{"formula": "Ba2O6RuTl", "sg": "C2/m", "xc": "r²SCAN", "largest atom-resolved magnetic moment [Bohr magnetons]": 1.58, "saturation magnetization [T]": 0.00, "E(lowest non-FM order) − E(FM) [meV per magnetic atom]": -12}
{"formula": "TlRe3Se5", "sg": "P-1", "xc": "HSE06", "theoretical minimum direct band gap [eV]": 0.82}
{"formula": "Ca3N4Zn", "sg": "P4/mmm", "xc": "r²SCAN", "largest atom-resolved magnetic moment [Bohr magnetons]": 0.26, "saturation magnetization [T]": 0.00, "absolute value of the spin polarization at EF [%]": 0.0, "E(lowest non-FM order) − E(FM) [meV per magnetic atom]": -45}
{"formula": "Be2CaIr4Zn2", "sg": "I4/mmm", "xc": "r²SCAN", "net magnetization [Bohr magnetons per atom]": 0.00}
{"formula": "Li3PS4", "sg": "P-43m", "xc": "r²SCAN", "theoretical density [g/cc]": 1.91, "energy above the lowest-energy combination of other phases [meV atom⁻¹]": 59, "cohesive energy [eV atom⁻¹]": 3.51}
{"formula": "Cs3AgO", "sg": "P63/mmc", "xc": "PBE", "volume per atom [Å3/atom]": 43.9}
{"formula": "CaCuSr", "sg": "Pnma", "xc": "r²SCAN", "volume per atom [Å3/atom]": 34.4}
{"formula": "Ga2O4Pb", "sg": "Ama2", "xc": "r²SCAN+rVV10", "net magnetization [Bohr magnetons per atom]": 0.00}
{"formula": "GeMnZn", "sg": "Pnma", "xc": "r²SCAN", "theoretical density [g/cc]": 6.68, "energy above the lowest-energy combination of other phases [meV atom⁻¹]": 100, "cohesive energy [eV atom⁻¹]": 2.87, "density of states at the Fermi energy [per eV per atom]": 0.22}
{"formula": "KNiFeF6", "sg": "P4mm", "xc": "r²SCAN linear response, Monte Carlo", "antiferromagnetic ordering temperature T_N from linear-response exchange parameters [K]": 324}
{"formula": "CsF5NiPd", "sg": "Imma", "xc": "r²SCAN+U", "volume per atom [Å3/atom]": 16.1}
{"formula": "Cr4MnGaSi2", "sg": "I4/mcm", "case": "double counting: fixed, kelvin: 600", "xc": "PBEsol+DMFT at 600 K with a fixed double counting, paramagnetic", "band gap of the paramagnetic state from DMFT [eV]": 0.0, "m*/m_DFT from DMFT": 2.4, "DMFT electronic specific heat coefficient per formula unit [mJ/(mol K²)]": 55.3, "maximum single-axis long-lived local moment of the paramagnetic phase from DMFT [Bohr magnetons]": 1.7, "largest equal-time local moment along one axis in DMFT [Bohr magnetons]": 2.52}
{"formula": "Li14Mg2Si3", "sg": "R3m", "xc": "PBE", "theoretical density [g/cc]": 1.23, "cohesive energy [eV atom⁻¹]": 2.22, "density of states at the Fermi energy [per eV per atom]": 0.29}
{"formula": "CoV2O5", "sg": "C2/c", "xc": "a test of r²SCAN+U's magnetic order (no splitting calculated)", "mean altermagnetic spin-splitting energy calculated with the HSE06 hybrid functional [eV]": 0.000}
{"formula": "CuLiTe", "sg": "R-3m", "xc": "rev-vdW-DF2", "formation energy from the elements [eV atom⁻¹]": -0.45}
{"formula": "K3SiTe3", "sg": "C2/m", "xc": "r²SCAN", "formation energy from the elements [eV atom⁻¹]": -0.99}
{"formula": "I2InTl", "sg": "Amm2", "xc": "optB86b-vdW", "theoretical band gap [eV]": 1.48}
{"formula": "Be2H6Mg", "sg": "P1", "xc": "r²SCAN", "net magnetization [Bohr magnetons per atom]": 0.00}
{"formula": "NiPd3S4", "sg": "P42/m", "xc": "HSE06", "theoretical band gap [eV]": 1.05}
{"formula": "CoO5Ra3", "sg": "I4/mcm", "xc": "r²SCAN+U", "formation energy from the elements [eV atom⁻¹]": -2.27}
{"formula": "Na4O3Rb2", "sg": "R-3m", "xc": "r²SCAN+rVV10", "theoretical density [g/cc]": 3.11, "cohesive energy [eV atom⁻¹]": 2.90}
{"formula": "AuLuSn", "sg": "P63mc", "experiment": "AuLuSn (F-43m): volume = 23.58 Å³/atom (diffraction)", "xc": "r²SCAN", "volume per atom [Å3/atom]": 23.5}
{"formula": "zabuyelite (Li2CO3)", "sg": "C2/c", "experiment": "optical gap = 7.5 eV (roughly, between 7.1 and 7.6 eV by the onset's assumed shape, at 295 K, by reflection electron energy loss spectroscopy)", "xc": "PBE0", "theoretical band gap [eV]": 8.06}
{"formula": "HgLuTe3Tl", "sg": "Cmcm", "xc": "r²SCAN+rVV10", "volume per atom [Å3/atom]": 31.6}
{"formula": "Al2B3LaO9", "sg": "P321", "case": "gap: HSE06, wavelength: 589, thickness: 500", "xc": "r²SCAN", "theoretical Kane energy parameter of the lowest vertical band-to-band transition [eV]": 0.03}
{"formula": "F12MnSb2", "sg": "P-1", "xc": "PBE", "theoretical density [g/cc]": 3.44, "energy above the lowest-energy combination of other phases [meV atom⁻¹]": 8, "cohesive energy [eV atom⁻¹]": 3.82}
{"formula": "Ba2CdP2", "sg": "Cmc21", "xc": "r²SCAN+rVV10", "formation energy from the elements [eV atom⁻¹]": -1.09}
{"formula": "Ac2CoNiO6", "sg": "P4/mmm", "xc": "r²SCAN", "formation energy from the elements [eV atom⁻¹]": -2.51}
{"formula": "Cu2K2Se4Ti", "sg": "P42/mcm", "xc": "r²SCAN", "volume per atom [Å3/atom]": 24.5}
{"formula": "LiS2Sc", "sg": "Cm", "xc": "HSE06", "theoretical band gap [eV]": 1.85}
{"formula": "Na2NiO2", "sg": "C2/m", "xc": "r²SCAN+rVV10", "formation energy from the elements [eV atom⁻¹]": -1.40}
{"formula": "K2IrInH6", "sg": "Fm-3m", "xc": "r²SCANh", "formation energy from the elements [eV atom⁻¹]": -0.32}